Sr2Al2Sn3 (C2/m)
functional: r²SCAN
formation energy: -0.36 eV/atom

LiNaTa2Se6 (Amm2)
functional: GGA-PBEsol
formation energy: -0.61 eV/atom

CuHg2BSe2S2 (P-4), 2/2 superlattice
functional: MACE-MPA-0+D3(BJ) (machine-learned potential)
formation energy: -0.22 eV/atom

Co2PtPdCu2 (P-4m2)
functional: r²SCAN
remark: doubtful: it includes the strain energy of another functional's geometry
formation energy: 0.49 eV/atom

ordered Fe3Al0.5Ga0.5 (Pmmm), 3/3 superlattice
functional: PET-OMat-S (machine-learned potential)
formation energy: -0.14 eV/atom

CrHfC2 (I41/amd)
functional: GAM
remark: doubtful: it includes the strain energy of another functional's geometry
formation energy: 0.34 eV/atom

LiRuNiGa (F-43m)
functional: HSE
remark: doubtful: it includes the strain energy of another functional's geometry
formation energy: -0.21 eV/atom

YZn2Ga2 (P4/nmm)
functional: r²SCAN
formation energy: -0.51 eV/atom

AuIn4Sb (R-3m)
functional: r²SCAN
formation energy: -0.13 eV/atom

Li2Nb2FeRuPb2 (P-4m2), 2/2 superlattice
functional: r²SCAN
formation energy: -0.01 eV/atom

PdCd4Au2 (P-4m2)
functional: PET-MAD-S 1.6 (machine-learned potential)
formation energy: -0.20 eV/atom

molybdenum diarsenide (MoAs2) (C2/m)
functional: r²SCAN
formation energy: -0.28 eV/atom

Nb4FeCu (P4/nbm), 1/1 superlattice
functional: SevenNet-l3i5 (machine-learned potential)
formation energy: 0.01 eV/atom

HfSnTe4 (P3m1), 1 + 1 superlattice
functional: MACE-MPA-0 (machine-learned potential)
remark: doubtful: it relaxed to a cell whose proportions differ from the given one's by over 8%
formation energy: -0.49 eV/atom

3R-tantalum disulfide
functional: LDA
formation energy: -1.40 eV/atom
observed: TaS2 (P63/mmc): formation enthalpy -354 kJ/mol (powder, Kubaschewski's thermochemical tables)

Cs3RbSn4Bi2Sb2 (Cm), 1/1 superlattice
functional: r²SCAN-L
remark: doubtful: it includes the strain energy of another functional's geometry
formation energy: -0.39 eV/atom

SnZnS2, sheet
functional: LDA
remark: doubtful: it includes the strain energy of another functional's geometry
formation energy: -0.46 eV/atom

Nb2NiRu (P4/mmm), 1/1 superlattice
functional: SevenNet-l3i5 (machine-learned potential)
formation energy: -0.12 eV/atom

HfNbCSe (P-6m2)
functional: GGA-PBEsol
formation energy: -1.01 eV/atom

Sb2As5P5 (Pc), 2 + 2 superlattice
functional: r²SCAN
remark: doubtful: it includes the strain energy of another functional's geometry
formation energy: 0.10 eV/atom

ZrTiNi2Pd2 (Cmm2), 2/2 superlattice
functional: TM
remark: doubtful: it includes the strain energy of another functional's geometry
formation energy: -0.44 eV/atom

Cu3Ni3C2 (R32), 1/1 superlattice
functional: RPA@r²SCAN
formation energy: 0.34 eV/atom

Ti2Pt (I4/mmm)
functional: RPA@r²SCAN
formation energy: -0.72 eV/atom

AuPO2 (Pm)
functional: r²SCAN+D3(BJ)
formation energy: -1.24 eV/atom